First-principles data

formula & symmetry & system & measured & theory & remark & calculated electronic band gap [eV] \\
\hline
TaWCN & Pmm2, No. 25 & - & - & PW91 & - & 0.00 \\
W-Mo compound WMo & Cmmm, No. 65 & ε_biax = +2% in the (001) plane, all other strains zero & - & PBE & - & 0.00 \\
Zn2SeS & P3m1, No. 156 & uniaxial strain ∥ [11-20]: +2% & - & PBE & - & 1.49 \\
Sc4Se3Te3 & - & 2D slab & - & HSE06 & - & 1.28 \\
β-Li3N & P6_3/mmc, No. 194 & +2.25% isotropic strain within the (10-10) plane & unstrained Li3N (hexagonal alpha-Li3N, P6/mmm): band gap 2.18 eV (single crystal, optical measurement) & GW (G0W0 from PBE) & - & 2.16 \\
Sc-Ir-Cu-Al compound Sc4IrCuAl2 & R-3m, No. 166 & -0.5% isotropic strain within the (0001) plane & - & PBE & - & 0.00 \\
TaNb3As2P2 & Cm, No. 8 & - & - & r2SCAN & - & 0.00 \\
Mo-Pt compound MoPt & P-6m2, No. 187 & -2% isotropic strain within the (0001) plane & - & r2SCAN & - & 0.00 \\
lutetium osmium silicide (LuOs2Si2) & I4/mmm, No. 139 & +1.5% isotropic strain within the (100) plane & - & PBEsol & - & 0.00 \\
scandium lead tantalum oxide (ScPb2TaO6) & Pmm2, No. 25 & - & - & HSEsol & - & 3.43 \\
indium gallium aluminum phosphide (InGaAlP3) & Imm2, No. 44 & ε_biax = +3% in the (001) plane, all other strains zero & - & HSE06@PBE & - & 1.96 \\
H4ScNF4 & I4/mcm, No. 140 & - & - & PBE0 & - & 8.89 \\
TiSTe & P3m1 & on the lattice of WSTe & - & PBE+D3(BJ) & - & 0.00 \\
SnSi7 & P3m1 & -2% biaxial strain in the (0001) plane & - & GFN1-xTB (tight binding) & - & 0.00 \\
PtAuSn8 & C222 & +2.4% biaxial strain in the (010) plane & - & PBE+SOC & - & 0.00 \\
tantalum carbide (Ta2C3) & Pnma, No. 62 & - & - & PBEsol & - & 0.00 \\
HfPtS2Se2 & P3m1, No. 156 & uniaxial ε_[1-100] = +2%, ε⊥ = 0 & - & PBE0@PBE & doubtful: the step to a band edge, which was taken from another method's bands, may not hold here & 1.91 \\
zirconium molybdenum carbide (ZrMoC2) & P4/mmm, No. 123 & +1.5% isotropic strain within the (001) plane & - & MS2 & - & 0.00 \\
alpha-quartz GeO2 & P3221 & - & band gap 6.6 eV (hexagonal, quartz type) & HSE03 & - & 5.05 \\
zinc-blende AlP & F-43m & -1.6% uniaxial strain along [110] & unstrained AlP (zincblende, F-43m): band gap 2.45 eV (298 K, indirect) & GW (G0W0 from PBE) & - & 2.18 \\
niobium oxide (Nb2O5) & I4/mmm, No. 139 & - & Nb2O5 (phase not stated): band gap 3.49 eV & RPBE & - & 0.94 \\
indium aluminum nitride (InAl2N3) & Cm, No. 8 & +1% isotropic strain within the (010) plane & - & MS2 & - & 1.63 \\
BiSbSe3 & R3m, No. 160 & - & - & revPBE+D3(BJ) & - & 0.00 \\
BiTeCl & - & 2D slab, +1.6% uniaxial strain along the shortest lattice vector & - & HSE06+D3(BJ) & - & 2.43 \\